{"formula": "Ca2NBr (11-20)", "sg": "R-3m", "case": "3.7 Å thick film", "xc": "rSCAN", "ionization potential (IP) [eV]": 3.1}
{"formula": "YPd2Sn", "case": "(110) film, about 7 Å thick, with Au for the outermost Pd", "xc": "TASK", "calculated E_gap [eV]": 0.0}
{"formula": "SnGeBi2Se5 (010)", "sg": "Cm", "case": "11.6 Å thick film", "xc": "r2SCAN", "E_vac − E_CBM [eV]": 3.7}
{"formula": "Cd6Te5Se", "sg": "I222", "xc": "PBEsol", "remark": "doubtful: the gap is so narrow that the bands may be crossed or inverted", "calculated E_gap [eV]": 0.0}
{"formula": "TiPd2", "sg": "I4/mmm", "case": "Sn_Pd, 1-in-18 replacement", "xc": "r2SCAN", "lattice parameter along the a axis [angstrom]": 3.277, "lattice constant c [angstrom]": 8.628, "average bond length at the dopant site (14 nearest neighbors) [angstrom]": 2.929, "per-atom volume change ΔV/V0 [%]": 1.425}
{"formula": "NiAs-type PdTe (11-20)", "case": "12.5 Å thick film", "xc": "r2SCAN+rVV10", "WF [eV]": 4.8}
{"formula": "TiWCu (100)", "sg": "P4/nmm", "case": "7.8 Å thick film", "xc": "HSE06", "calculated E_gap [eV]": 0.0}
{"formula": "Cs2MnBr6", "sg": "Fm-3m", "xc": "PBEsol", "bulk elastic modulus [GPa]": 11}
{"formula": "TaNi4Ga (010)", "sg": "C2/m", "case": "7.8 Å thick film", "xc": "r2SCAN+rVV10", "WF [eV]": 4.7}
{"formula": "IrIn2", "case": "thin (110)-oriented layer, thickness of about 9 Å, with substitution of the outermost In by Mg", "xc": "HSE06", "remark": "doubtful", "DOS within ~0.2 eV of EF [states/eV per atom]": 0.379}
{"formula": "NbSn2S4Se2", "sg": "C2/m", "xc": "HISS", "DOS within ~0.2 eV of EF [states/eV per atom]": 0.154}
{"formula": "Nb8TaAl3Mo4", "sg": "Pm-3m", "xc": "PET-OMat-S (machine-learned potential)", "formation energy from the elements [eV atom⁻¹]": -0.1}
{"formula": "TaWS3Se", "sg": "Pm", "case": "2D sheet, 2L", "xc": "r2SCAN+D3(BJ)", "DOS within ~0.2 eV of EF [states/eV per atom]": 0.351}
{"formula": "Ir3Cu", "sg": "P4/mmm", "case": "Cu_Ir^× (next to 12 Ir), Cu-rich environment, 32 atoms per supercell", "xc": "PBEsol", "E_f [eV]": 1.0}
{"formula": "UReB3", "sg": "P6_3/mmc", "case": "La_U, 1-in-6 replacement", "xc": "r2SCAN", "ΔE_sub [eV]": 1.5}
{"formula": "La2SnO5 (100)", "sg": "Pbam", "case": "9.8 Å thick film", "xc": "HSE06", "E_vac − E_CBM [eV]": 3.0}
{"formula": "Ba2MgBi2", "sg": "Cmc2_1", "xc": "MS-PBEl", "calculated E_gap [eV]": 0.6}
{"formula": "wolframite-type MgMoO4", "case": "Ir_Mg, 1-in-4 replacement", "xc": "PBEsol+DMFT", "largest screened d-shell local moment in the paramagnetic phase [μ_B]": 0.295, "highest instantaneous on-site magnetic moment of the d electrons [μ_B]": 1.588}
{"formula": "Mg3Hf2TiN6", "case": "thin (100)-oriented layer, thickness: approx. 13 Å, indexing: ordered cell, substitution: Ca for outermost Mg", "xc": "PBEsol", "average nearest-neighbor distance ⟨dNN⟩ [angstrom]": 2.117, "vertical distance between the top and bottom atoms [angstrom]": 11.52, "nearest-neighbor distance between a substituted site and the rest of the film [angstrom]": 2.301}
{"formula": "4Hb-TaSe2", "sg": "P6_3/mmc", "case": "Ru_Ta (site 2 of 2), 1-in-12 replacement", "xc": "HSE03", "DOS within ~0.4 eV of EF [states/eV per atom]": 0.345}
{"formula": "LaBiO2Te", "sg": "P21/m", "xc": "r2SCAN", "volume [Å3/atom]": 23}
{"formula": "Ir6CoGa5 (001)", "sg": "Immm", "case": "6.4 Å thick film", "xc": "HSE06", "remark": "doubtful", "DOS within ~0.2 eV of EF [states/eV per atom]": 0.403, "largest local spin magnetic moment μ_spin [μ_B]": 2.175}
{"formula": "Sr5Ga2Sn", "sg": "Fmmm", "case": "neutral Ga vacancy, 32-atom cell, from the pure elements", "xc": "r2SCAN-L", "remark": "doubtful: it includes the strain energy of another functional's geometry", "E_f [eV]": 1.4}
{"formula": "Pd6Au2Ag (001)", "sg": "C2/m", "case": "7.9 Å thick film", "xc": "HSE06", "DOS within ~0.2 eV of EF [states/eV per atom]": 0.632}
{"formula": "NbVC", "sg": "C2/m", "case": "neutral vanadium-on-Nb antisite defect, 36-atom cell, chemical potentials of the pure elements", "xc": "PBEsol", "E_f [eV]": 0.0}
{"formula": "Cu3Sn (11-20)", "sg": "P6_3/mmc", "case": "11.0 Å thick film", "xc": "HSE06", "DOS within ~0.2 eV of EF [states/eV per atom]": 0.308}
{"formula": "RaSr2F6", "sg": "I4/mmm", "case": "neutral H interstitial, 36-atom cell", "xc": "HSE06", "calculated largest eigenvalue gap in the neighborhood of the Fermi level [eV]": 5.512, "calculated occupied-unoccupied gap [eV]": 5.512, "net spin magnetisation per cell [μ_B]": 1, "largest local spin magnetic moment μ_spin [μ_B]": 0.856}
{"formula": "FeSi-type RuGe", "case": "Be_Ru, doped with 6.25% beryllium", "xc": "HSE06", "calculated largest eigenvalue gap in the neighborhood of the Fermi level [eV]": 0.563, "calculated occupied-unoccupied gap [eV]": 0.563, "experiment": "undoped RuGe (B20 cubic, P213): band gap 0.15 eV (ceramic, electrical resistivity)"}
{"formula": "Sc2Pd2Pb", "sg": "P4/mbm", "xc": "PBEsol", "volume [Å3/atom]": 19}
{"formula": "Rh3NiB2 (100)", "sg": "C2/m", "case": "16.4 Å thick film", "xc": "HSE06", "remark": "doubtful: it includes the strain energy of another functional's geometry", "γ_surf [J m⁻²]": 2.4}
{"formula": "BeCd3Te4", "sg": "P-43m", "xc": "B3PW91", "calculated largest eigenvalue gap in the neighborhood of the Fermi level [eV]": 2.381, "calculated occupied-unoccupied gap [eV]": 2.381}
{"formula": "MgCd2S3 (10-10)", "sg": "P-3m1", "case": "6.5 Å thick film", "xc": "r2SCAN", "γ_surf [J m⁻²]": 1.0}